| Compound | Symmetry | System | experiment | Theory | Remark | Result |
|---|---|---|---|---|---|---|
| Sr2OsH6 | Fm-3m | neutral Os interstitial, 72-atom cell | - | CAM-B3LYP | doubtful | calculated largest gap near EF 2.801 eV |
| gamma-Li3PS4 | - | bromine-for-sulfur substitution (BrS) (site 2 of 3), substituted fraction x = 1/16 | - | DFT (r2SCAN) | - | calculated largest gap near EF 1.110 eV; calculated energy gap between occupied and unoccupied states 1.110 eV |
| 2H epsilon-GaSe | - | sodium-for-gallium substitution (NaGa) (site 1 of 2), substituted fraction x = 1/16 | undoped GaSe (P-6m2): band gap 2.0 eV (300 K) | HSE06+D3(BJ) | - | calculated largest gap near EF 0.833 eV; calculated energy gap between occupied and unoccupied states 0.833 eV |
| ordered Mg0.25Zn0.75O | Pmc21 | nitrogen-for-oxygen substitution (NO) (site 1 of 4), 6.25% N doping | Mg0.25Zn0.75O (alloy, P63mc): band gap 3.83 eV (film, optical absorption) | DD-RSH-CAM | doubtful | calculated largest gap near EF 3.711 eV |
| MgCd6Se6Te | R3m | - | - | hybrid DFT (HSE06) | - | calculated largest gap near EF 1.418 eV; calculated energy gap between occupied and unoccupied states 1.418 eV |
| TiFeIrGa | F-43m | - | - | HISS | - | calculated largest gap near EF 1.914 eV; calculated energy gap between occupied and unoccupied states 1.914 eV |
| lutetium manganese selenide (Lu2MnSe4) | I41/amd | - | - | B3LYP | - | calculated largest gap near EF 2.042 eV; calculated energy gap between occupied and unoccupied states 2.042 eV; max. atomic spin moment ms 4.443 μB |
| rhombohedral BaTiO3 | - | sodium-for-barium substitution (NaBa), substituted fraction x = 1/9 | undoped BaTiO3 (tetragonal, P4mm): band gap 3.3 eV | N12 | - | calculated largest gap near EF 2.256 eV; calculated energy gap between occupied and unoccupied states 0.000 eV |